## Au2Al2S3Se (C2)
GGA-PBEsol results
effective mass of electrons: 0.27 m_0

## A15 Nb3Au, -0.5% biaxial strain in the (110) plane
GGA-PBEsol results
V/N: 17 Å³/atom
experiment: unstrained Nb3Au (Pm-3n): volume 17.56 Å³/atom (diffraction)